Computed values

Task: estimate the r2SCAN+rVV10 result for SnInTe (space group R3̄m).
Answer: volume 36 Å^3/atom

Q: What does r2SCAN+rVV10 give for VNbS₃ (space group P3̄c1)?
A: The volume is 17 Å^3/atom.

Q: What does r2SCAN+rVV10 give for GaLaTe₃ (space group Pmn2₁)?
A: The volume is 32 Å^3/atom.

Q: What does r²SCAN give for ReTi₂B₃ (space group Pnma)?
A: The volume is 10 Å^3/atom.

Q: What does r²SCAN give for VTiLaO₆ (space group P1̄) (spin-restricted)?
A: The volume is 14 Å^3/atom.

Q: What does r²SCAN give for V₂CrFeLiCsO₉ (space group P2₁/m)?
A: The volume is 15 Å^3/atom.

Q: What does rev-vdW-DF2 give for sulfur (space group R3̄)?
A: The volume is 25 Å^3/atom.
Experimentally, S (Fddd) has a volume of 25.52 Å³/atom (diffraction).

Q: What does r²SCAN give for GeIrO₃ (space group Pmma)?
A: The volume is 15 Å^3/atom.

Task: estimate the HSE result for FeCsO₂ (space group Cc).
Answer: volume 19 Å^3/atom

Task: estimate the r2SCAN+rVV10 result for WMoN4 (space group Pmmn).
Answer: volume 9 Å^3/atom

Task: estimate the r²SCAN result for Al₂CoMn (space group I4/mmm).
Answer: volume 13 Å^3/atom

Q: What does r²SCAN give for Cu₅LaSi (space group Pnma)?
A: The volume is 15 Å^3/atom.

Q: What does r2SCAN+rVV10 give for SnGa₄Sb₂Te (space group I4̄2m)?
A: The volume is 29 Å^3/atom.

Task: estimate the HSE06+D3 result for CdTl₂Se₂ (space group Ibam).
Answer: volume 29 Å^3/atom

Q: What does r²SCAN give for CrFeMnLaN₄ (space group P4/nmm)?
A: The volume is 12 Å^3/atom.

Q: What does HSE give for ZnCuSrF₇ (space group P2₁/c)?
A: The volume is 13 Å^3/atom.

Task: estimate the r²SCAN result for Tl₄Pd₁₁NiH₃ (space group Pmmm).
Answer: volume 14 Å^3/atom

Task: estimate the r²SCAN result for Cu₃RuSi₃ (space group P6₃/mmc).
Answer: volume 14 Å^3/atom

Task: estimate the r2SCAN+rVV10 result for In₂CuGeO₆ (space group C2/c).
Answer: volume 12 Å^3/atom

Task: estimate the r²SCAN result for K4CaTi4Te9 (space group P3m1).
Answer: volume 31 Å^3/atom

Q: What does r²SCAN give for In₄ScN₅ (space group R3m)?
A: The volume is 15 Å^3/atom.

Task: estimate the r2SCAN+rVV10 result for TiCuSbS₄ (space group Pnma).
Answer: volume 20 Å^3/atom

Task: estimate the r²SCAN result for InScN (space group P4₂/m).
Answer: volume 18 Å^3/atom

Q: What does r²SCAN give for GaBiO₃ (space group R3c)?
A: The volume is 12 Å^3/atom.

Q: What does r²SCAN give for U2TiC2 (space group C2)?
A: The volume is 14 Å^3/atom.

Task: estimate the r2SCAN+rVV10 result for RhNbF8 (space group C2/c).
Answer: volume 11 Å^3/atom

Task: estimate the r2SCAN+rVV10 result for Bi₇CoSc (space group P3m1).
Answer: volume 30 Å^3/atom

Task: estimate the r²SCAN result for Al₈Fe₄Tm (space group I4/mmm).
Answer: volume 14 Å^3/atom

Task: estimate the r²SCAN result for Al₉P (space group Cmc2₁) (spin-restricted).
Answer: volume 17 Å^3/atom

Task: estimate the r²SCAN result for As₄Te₄ (space group P2₁/c).
Answer: volume 33 Å^3/atom

Q: What does r2SCAN+rVV10 give for AlGaNi₂S₅ (space group R3m)?
A: The volume is 18 Å^3/atom.

Q: What does r²SCAN give for In₃Ti₄B₂ (space group P4/mmm)?
A: The volume is 16 Å^3/atom.